Formula, Space group, Method, Volume [Å³ per atom], experiment
trigonal UHfSnS₆, P-31c, r2SCAN+rVV10, 24.3, -
monoclinic NbSeBr₃, P2/c, r2SCAN+rVV10, 28.3, "volume = 28.31 Å³/atom (293 K, diffraction)"
monoclinic Fe₂PdSe₄, C2/m, DFT (r2SCAN), 19.1, -
monoclinic Zr₃Ir₇Si₄, C2/m, DFT (r2SCAN), 15.3, -
Pb2MnO4, P-421c, r2SCAN+U, 15.3, volume = 14.98 Å³/atom (diffraction)
CaPt2ZnGa, I-4m2, DFT (r2SCAN), 18.7, -
trigonal Ni₂RhTe₆, P-31m, r2SCAN+rVV10, 23.2, -
tetragonal HfZrAu₄, P4/mmm, DFT (r2SCAN), 18.6, -